## Hg-1223 (Ba2Ca2Cu3HgO8), +0.5% biaxial strain in the (001) plane
GGA-PBE results
lattice constant a: 3.922 Å
lattice constant c: 16.24 Å
density: 5.811 g/cm³
mean distance to the nearest neighbour: 2.140 Å
shortest distance from Hg to its first shell of neighbours: 2.011 Å
longest distance from Hg to its first shell of neighbours: 2.011 Å
experiment: unstrained Ba2Ca2Cu3HgO8 (Hg-1223, P4/mmm): a = 3.85 Å

## ZrP (zirconium monophosphide) (space group Fm-3m)
r²SCAN results
lattice constant a: 5.290 Å
density: 5.482 g/cm³
mean distance to the nearest neighbour: 2.645 Å
shortest distance from P to its first shell of neighbours: 2.645 Å
longest distance from P to its first shell of neighbours: 2.645 Å
experiment: a = 5.27 Å (NaCl type), density = 5.43 g/cm³ (α, X-ray)

## Se4VZr (space group Pc)
GGA-PBEsol results
lattice constant a: 6.242 Å
lattice constant b: 6.325 Å
lattice constant c: 6.546 Å
density: 5.967 g/cm³
mean distance to the nearest neighbour: 2.523 Å
β of the conventional cell: 99.41 °

## CuGe3Te4 (space group Cmmm), +0.8% uniaxial strain along [001]
GGA-PBE results
lattice constant a: 8.228 Å
lattice constant b: 11.73 Å
lattice constant c: 4.184 Å
density: 6.513 g/cm³
mean distance to the nearest neighbour: 2.895 Å
shortest distance from Ge to its first shell of neighbours: 2.935 Å

## WC (tungsten carbide) (space group P63mc), +1% biaxial strain in the (0001) plane
r²SCAN results
lattice constant a: 3.191 Å
lattice constant c: 11.62 Å
density: 12.70 g/cm³
mean distance to the nearest neighbour: 2.003 Å
shortest distance from C to its first shell of neighbours: 1.992 Å
longest distance from C to its first shell of neighbours: 2.061 Å
experiment: unstrained WC (P-6m2): density = 15.6 g/cm³ (298 K)

## orthorhombic perovskite rubidium niobate, +2.4% uniaxial strain along [001]
GGA-PBEsol results
lattice constant a: 3.957 Å
lattice constant b: 5.811 Å
lattice constant c: 5.960 Å
density: 5.486 g/cm³
longest distance from O to its first shell of neighbours: 1.998 Å
mean transverse strain: -0.196 %
experiment: RbNbO3 (orthorhombic perovskite, Amm2): a = 3.994, b = 5.822, c = 5.865 Å (single crystal, 293 K, single-crystal XRD, on the paper's own axes)

## CoFeLa2O6 (space group P-1)
GGA-PBEsol results
lattice constant a: 5.376 Å
lattice constant b: 5.381 Å
lattice constant c: 5.396 Å
density: 7.270 g/cm³
mean distance to the nearest neighbour: 2.009 Å

## Ba2MnFeO6 (space group P4/mmm), +3% biaxial strain in the (001) plane
GGA-PBEsol results
lattice constant a: 4.003 Å
lattice constant c: 7.606 Å
density: 6.558 g/cm³
mean distance to the nearest neighbour: 2.108 Å
shortest distance from Ba to its first shell of neighbours: 2.760 Å
longest distance from Ba to its first shell of neighbours: 2.831 Å

## face-centered cubic palladium
GGA-PBEsol results
lattice constant a: 3.873 Å
density: 12.16 g/cm³
mean distance to the nearest neighbour: 2.739 Å
experiment: a = 3.89 Å (fcc), density = 12.02 g/cm³ (at STP)

## NiAs-type vanadium monosulfide
GGA-PBE results
lattice constant a: 3.169 Å
lattice constant c: 6.120 Å
density: 5.179 g/cm³
mean distance to the nearest neighbour: 2.385 Å
experiment: a = 3.36, c = 5.81 Å (NiAs type, composition may deviate from nominal), density = 4.89 g/cm³ (hexagonal, theoretical density)

## C6Si5Sn (space group P3m1)
GGA-PBE results
lattice constant a: 3.177 Å
lattice constant c: 15.68 Å
density: 4.013 g/cm³
mean distance to the nearest neighbour: 1.908 Å

## CoNiO10Zn8 (space group Cm)
PBE+U results
lattice constant a: 5.696 Å
lattice constant b: 3.277 Å
lattice constant c: 26.51 Å
β of the conventional cell: 90.70 °